Q: What does HSE06 hybrid DFT give for triclinic BaHgInF7 (P1, triclinic)?
A: The calculated lowest direct bandgap is 4.96 eV, the calculated density is 6.37 g/cc and the energy relative to the most stable decomposition products is 41 meV/atom.

Q: What does r2SCAN+rVV10 give for cubic Na3AsS3 (Pm-3m, cubic)?
A: The net magnetic moment μ is 0.00 μB/atom.

Q: What does DFT (PBE) give for tetragonal LiSi2B (P42/ncm, tetragonal)?
A: The average volume per atom is 13.2 Å³ per atom.

Measurements on BaC4O4 (I4/mcm) find a volume of 13.94 Å³/atom (diffraction).
Q: What does r2SCAN meta-GGA give for BaC4O4 (I4/mcm)?
A: The average volume per atom is 14.0 Å³ per atom.

Q: What does LAK give for trigonal Sr3Ca3P4 (P3m1, trigonal)?
A: The formation energy from the elements is -1.27 eV/atom.

Q: What does a study of an altermagnet's splitting in HSE06 (with r2SCAN+U's k-mesh correction) give for monoclinic MnFeO3 (C2, monoclinic) (remark: from a coarse k-mesh)?
A: The HSE06-calculated average altermagnetic (AM) splitting of opposite-spin bands is 0.058 eV.

Q: What does r2SCAN meta-GGA give for SrLuCuSe3 (Cmcm)?
A: The clamped-ion permittivity ε∞ computed with the r2SCAN functional is 6.75.

Q: What does r2SCAN meta-GGA give for WO3 (R3c)?
A: The net magnetic moment μ is 0.00 μB/atom.

Experiment gives Ca4Sb2O (I4/mmm) a volume of 25.53 Å³/atom (diffraction).
Q: What does r2SCAN meta-GGA give for anti-Ruddlesden-Popper Ca4Sb2O (I4/mmm)?
A: The average volume per atom is 25.5 Å³ per atom.

Task: estimate the DFT (PBE) result for tetragonal AgPO3 (I-4, tetragonal).
Answer: formation energy from the elements -1.51 eV/atom

Q: What does r2SCAN+U give for monoclinic LiMnP2O7 (C2, monoclinic)?
A: The largest atomic magnetic moment is 3.33 μB, the magnetization is 0.00 T and the energy advantage of parallel spin alignment over the best alternative arrangement is -1 meV per magnetic atom.

Q: What does HSE06 hybrid DFT give for rhombohedral HgCdTe2 (R32, rhombohedral)?
A: The calculated band gap Eg is 0.65 eV.

Task: estimate the DFT (PBEsol) result for Ba2CaMoO6 (I4/m).
Answer: net magnetic moment μ 0.00 μB/atom

Task: estimate the HSE06 hybrid DFT result for Y2NbSiN5 (P4/nmm).
Answer: calculated band gap Eg 1.11 eV

Task: estimate the r2SCAN+rVV10 result for orthorhombic TiOF (Cmmm, orthorhombic).
Answer: average volume per atom 11.4 Å³ per atom

Measurements on Cs2MoCl6 (Fm-3m) find a formation enthalpy of -1512 kJ/mol (single crystal, 298 K).
Q: What does DFT (PBE) give for vacancy-ordered double perovskite Cs2MoCl6 (Fm-3m)?
A: The formation energy from the elements is -1.51 eV/atom.

Task: estimate the DFT (PBE) result for orthorhombic RbY2H7 (Cmmm, orthorhombic).
Answer: net magnetic moment μ 0.00 μB/atom

Task: estimate the r2SCAN meta-GGA result for CsSbF6 (P-31c).
Answer: net magnetic moment μ 0.00 μB/atom

Q: What does r2SCAN+U give for monoclinic MnFeGaO4 (Cm, monoclinic)?
A: The calculated lowest direct bandgap is 0.53 eV.

Q: What does DFT (PBEsol) give for tetragonal KPt2O4 (I41/a, tetragonal)?
A: The average volume per atom is 14.6 Å³ per atom.

Task: estimate the r2SCAN+rVV10 result for Rb2MnCr2Te5 (P3m1).
Answer: average volume per atom 30.7 Å³ per atom

Task: estimate the HSE06 hybrid DFT result for monoclinic BiBO3 (P21/c, monoclinic).
Answer: calculated lowest direct bandgap 4.48 eV

Task: estimate the r2SCAN+rVV10 result for orthorhombic Sc(SO4)Cl (Pnma, orthorhombic).
Answer: average volume per atom 15.6 Å³ per atom

Q: What does r2SCAN meta-GGA give for tetragonal Sr3NiFeO7 (I4mm, tetragonal) (remark: the magnetic order is undecided)?
A: The largest atomic magnetic moment is 2.86 μB, the magnetization is 0.32 T, the modulus of the electron spin polarization P(EF) is 75 % and the energy advantage of parallel spin alignment over the best alternative arrangement is 1 meV per magnetic atom.

Task: estimate the r2SCAN meta-GGA result for BaMnSb2 (I4/mmm).
Answer: calculated density 5.84 g/cc, cohesive energy Ec 3.40 eV/atom and density of states at the Fermi level 0.135 per eV per atom

Q: What does a study of an altermagnet's splitting in HSE06 (with r2SCAN+U's k-mesh correction) give for monoclinic CaFeVO5 (C2/c, monoclinic)?
A: The HSE06-calculated average altermagnetic (AM) splitting of opposite-spin bands is 0.029 eV.

Q: What does r2SCAN+U give for Ni9O8(O2) (P-3m1)?
A: The average volume per atom is 9.2 Å³ per atom.

Q: What does r2SCAN meta-GGA give for NaTi2O2 (R-3m)?
A: The net magnetic moment μ is 0.00 μB/atom.

Q: What does BEEF-vdW against the same mixture give for orthorhombic TbHf3Ni4 (Pmm2, orthorhombic) (compare: mixture)?
A: The BEEF-vdW decomposition energy ΔEd (compound minus competing-phase mixture) is 38 meV/atom.

Q: What does r2SCAN+rVV10 give for orthorhombic Co3Ti2O8 (Imm2, orthorhombic)?
A: The largest atomic magnetic moment is 2.40 μB, the magnetization is 0.00 T and the energy advantage of parallel spin alignment over the best alternative arrangement is -9 meV per magnetic atom.

Experiment gives Cs2NaFeCl6 (Fm-3m) an optical gap of 2.1 eV (roughly, at room temperature, by optical absorption and photoluminescence, on a single crystal).
Q: What does r2SCAN+U+rVV10 give for double perovskite Cs2NaFeCl6?
A: The calculated band gap Eg is 2.33 eV.

Task: estimate the r2SCAN+rVV10 result for cubic Cs2PbSnI6 (Fm-3m, cubic).
Answer: net magnetic moment μ 0.00 μB/atom